{"compound": "C6Y", "space_group": "Pm-3m", "method": "r2SCAN", "calculated band gap [eV]": 0.00}
{"compound": "Ru2SnTa", "space_group": "Fm-3m", "method": "PBE", "density of states within about 0.2 eV of the Fermi level [states/eV per atom]": 1.132, "mean Fermi velocity [10⁵ m/s]": 2.140}
{"compound": "CaO6SrTiZr", "space_group": "I-4", "system": "uniaxially strained by +2% along [100], zero transverse strain", "method": "rigid-ion Morse (force field)", "energy relative to the unstrained cell [meV/atom]": 4.103, "uniaxial stress, positive in tension [GPa]": 5.087}
{"compound": "AlAsBSb", "space_group": "Pmm2", "method": "WC", "remark": "doubtful", "density of states within about 0.2 eV of the Fermi level [states/eV per atom]": 0.073}
{"compound": "LaPdGa2", "space_group": "Cmmm", "system": "-2% uniaxial strain along [001]", "method": "MACE-MPA-0 (machine-learned potential)", "energy relative to the unstrained cell [meV/atom]": 1.629, "uniaxial stress, positive in tension [GPa]": -1.156}
{"compound": "As2BIn6P5", "space_group": "I4mm", "method": "PET-OMAD-S (machine-learned potential)", "volume [Å³ per atom]": 20.4}
{"compound": "H4Na2NiO10Se2", "space_group": "P-1", "system": "(100) biaxial strain, ε = -1%", "method": "PBE", "longest distance from Se to its first shell of neighbours [Å]": 1.701, "strain normal to the (100) plane [%]": 0.847}
{"compound": "ordered Sn0.25Ge0.75", "space_group": "P3m1", "system": "(11-20) biaxial strain, ε = +1%", "method": "r2SCAN", "density of states within about 0.2 eV of the Fermi level [states/eV per atom]": 0.049, "energy relative to the unstrained cell [meV/atom]": 1.963, "mean in-plane stress, positive in tension [GPa]": 1.372}
{"compound": "In3GaTe2Se2", "space_group": "P3m1", "system": "+2% uniaxial strain along [1-100]", "method": "PBE+D3(BJ)", "remark": "doubtful: the gap is so narrow that the bands may be crossed or inverted", "calculated smallest direct gap [eV]": 0.105}
{"compound": "IPdSb", "space_group": "Pca21", "system": "(001) biaxial strain, ε = -4.5%", "method": "PBE+D3(BJ)", "lattice constant a [Å]": 6.340, "lattice constant b [Å]": 6.529, "lattice constant c [Å]": 7.134, "density [g/cm³]": 7.987, "mean distance to the nearest neighbour [Å]": 2.657, "shortest distance from I to its first shell of neighbours [Å]": 2.723}
{"compound": "Sr2ZrSnO6", "space_group": "P4/m", "system": "+1% biaxial strain in the (001) plane", "method": "PBEsol", "lattice constant a [Å]": 5.758, "lattice constant c [Å]": 4.122, "density [g/cm³]": 5.846, "mean distance to the nearest neighbour [Å]": 2.177, "shortest distance from Sn to its first shell of neighbours [Å]": 2.061, "longest distance from Sn to its first shell of neighbours [Å]": 2.063}
{"compound": "Pb8S6SeTe", "space_group": "R-3m", "system": "uniaxially strained by -1.5% along [0001], zero transverse strain", "method": "WC", "calculated smallest direct gap [eV]": 0.322}
{"compound": "orthorhombic Se2Si", "system": "+1.5% biaxial strain parallel to (001), zero out-of-plane strain", "method": "r2SCAN+rVV10", "hole mass (harmonic mean over directions) [m_e]": 1.378, "energy relative to the unstrained cell [meV/atom]": 0.600, "mean in-plane stress, positive in tension [GPa]": 0.340}
{"compound": "AlLu2O6Sc", "space_group": "R-3", "system": "+1.5% [1-100]/[0001] shear strain", "method": "PBEsol", "energy relative to the unstrained cell [meV/atom]": 0.503, "shear stress [GPa]": 0.940}
{"compound": "ordered GaSe0.25S0.75", "space_group": "P3m1", "system": "(0001) biaxial strain, ε = +1.5%", "method": "PBEsol+D3", "calculated band gap [eV]": 0.98}
{"compound": "alpha-Ti", "method": "PBEsol", "elastic constant C13 [GPa]": 82.10, "elastic constant C33 [GPa]": 199.6, "elastic constant C44 [GPa]": 41.80, "Poisson's ratio (Hill average)": 0.332, "longitudinal speed of sound in a polycrystal [km/s]": 6.123, "transverse speed of sound in a polycrystal [km/s]": 3.072, "expt.": "C13 = 68 GPa (hcp, 4 K), C33 = 180.7 GPa (α, hexagonal close-packed, single crystal, 298 K, adiabatic), C44 = 46.7 GPa (hcp), Poisson's ratio = 0.319 (single crystal, Hill average of measured single-crystal constants), longitudinal speed of sound = 6.1 km/s (isotropic), transverse speed of sound = 3.125 km/s (polycrystal, 295 K)"}